Simulation summary

Calculations on vacancy-ordered double perovskite rubidium hexachloropalladate with HSE06 hybrid DFT yield a cell volume per atom of 28.6 Å³/atom. Experimentally, it has a volume of 27.69 Å³/atom (diffraction).
With r2SCAN meta-GGA, we obtain for La<sub>2</sub>Ni<sub>2</sub>Zn intermetallic (space group #15) a cell volume per atom of 20.4 Å³/atom.
With r2SCAN+rVV10, we obtain for the cesium copper niobium telluride CsCu<sub>2</sub>NbTe<sub>4</sub> (space group #28) a cell volume per atom of 35.4 Å³/atom.
With rev-vdW-DF2, we obtain for the strontium platinum iodide Sr<sub>2</sub>PtI<sub>2</sub> (space group #164) a cell volume per atom of 37.4 Å³/atom.
With r2SCAN+rVV10, we obtain for the lithium titanium sulfide Li<sub>4</sub>TiS<sub>4</sub> (space group #82) (spin-unpolarized) a cell volume per atom of 19.8 Å³/atom.
With r2SCAN+rVV10, we obtain for KAlSbH (space group #156) a cell volume per atom of 24.6 Å³/atom.
With r2SCAN meta-GGA, we obtain for the zirconium copper arsenide Zr<sub>2</sub>Cu<sub>4</sub>As<sub>5</sub> (space group #139) a cell volume per atom of 16.4 Å³/atom.
Calculations on the barium hafnium cobalt silicide BaHfCo<sub>4</sub>Si<sub>4</sub> (space group #123) with r2SCAN meta-GGA yield a cell volume per atom of 15.7 Å³/atom.
With DFT (PBE), we obtain for BaIr<sub>2</sub>Al<sub>2</sub> intermetallic (space group #129) a cell volume per atom of 20.4 Å³/atom.
Calculations on rock-salt lutetium monosulfide (space group #225) with r2SCAN+rVV10 yield a cell volume per atom of 19.1 Å³/atom. When it is measured, the volume is 18.82 Å³/atom (diffraction).
With DFT-LDA, we obtain for the barium scandium gallium oxide Ba<sub>2</sub>ScGaO<sub>5</sub> (space group #74) a cell volume per atom of 14.5 Å³/atom.
Calculations on the strontium palladium arsenide Sr<sub>2</sub>PdAs (space group #59) with r2SCAN meta-GGA yield a cell volume per atom of 28.2 Å³/atom.
Calculations on the samarium iridium silicide SmIrSi (space group #109) with r2SCAN meta-GGA yield a cell volume per atom of 20.5 Å³/atom.
Calculations on Na3AsS4 (space group R3c) with r2SCAN meta-GGA yield a cell volume per atom of 22.0 Å³/atom.
Calculations on Na3In2(PO4)3 (space group C2/c) with r2SCAN meta-GGA yield a cell volume per atom of 12.0 Å³/atom.
Calculations on CoNiGa2 (space group Fm-3m) with r2SCAN meta-GGA yield a cell volume per atom of 11.9 Å³/atom.
Calculations on the copper scandium sulfide CuScS<sub>2</sub> (space group #156) with r2SCAN+rVV10 yield a cell volume per atom of 17.9 Å³/atom. As measured, it has a volume of 18.40 Å³/atom (diffraction).
Calculations on Ba3PbNd8Pd4O20 (space group P1) with r2SCAN meta-GGA yield a cell volume per atom of 15.1 Å³/atom.
With DFT (PBEsol), we obtain for gamma-MgH2 (space group Pbcn) a cell volume per atom of 9.8 Å³/atom. Measurements on MgH2 (P42/mnm) find a volume of 10.27 Å³/atom (diffraction).
Calculations on the yttrium silver sulfide YAgS<sub>2</sub> (space group #1) with r2SCAN meta-GGA yield a cell volume per atom of 22.1 Å³/atom.
Calculations on GdCu5 (space group P6/mmm) with r2SCAN meta-GGA yield a cell volume per atom of 14.7 Å³/atom. As measured, it has a volume of 14.93 Å³/atom (diffraction).
With HSE06+D3, we obtain for the zinc zirconium titanium nitride Zn<sub>2</sub>ZrTiN<sub>4</sub> (space group #6) a cell volume per atom of 11.1 Å³/atom.
Calculations on Li2BeSiO4 (space group I-4) with r2SCAN meta-GGA yield a cell volume per atom of 8.8 Å³/atom. In the lab, Li2BeSiO4 (Pc) shows a volume of 8.88 Å³/atom (diffraction).
With r2SCAN meta-GGA, we obtain for the neodymium osmium silicide NdOsSi<sub>3</sub> (space group #107) a cell volume per atom of 17.9 Å³/atom.
With optB86b-vdW, we obtain for the thallium gallium fluoride TlGaF<sub>6</sub> (space group #148) a cell volume per atom of 13.3 Å³/atom.
With r2SCAN+rVV10, we obtain for NbO<sub>2</sub>(NO<sub>3</sub>) (space group #11) a cell volume per atom of 13.2 Å³/atom.
Calculations on the potassium copper zinc sulfide KCuZnS<sub>2</sub> (space group #119) with r2SCAN meta-GGA yield a cell volume per atom of 20.0 Å³/atom.
With DFT (PBE), we obtain for RhCu<sub>4</sub>Zn intermetallic (space group #65) a cell volume per atom of 12.7 Å³/atom.
Calculations on the strontium tantalum fluoride SrTaF<sub>7</sub> (space group #4) with r2SCAN meta-GGA yield a cell volume per atom of 16.1 Å³/atom.
With r2SCAN meta-GGA, we obtain for lithium stannate (space group #12) a cell volume per atom of 9.9 Å³/atom.
With r2SCAN+rVV10, we obtain for thallium gallium telluride (space group #140) a cell volume per atom of 30.6 Å³/atom. In the lab, it shows a volume of 30.48 Å³/atom (diffraction).
With r2SCAN meta-GGA, we obtain for the copper zinc scandium sulfide CuZn<sub>2</sub>ScS<sub>4</sub> (space group #156) a cell volume per atom of 18.8 Å³/atom.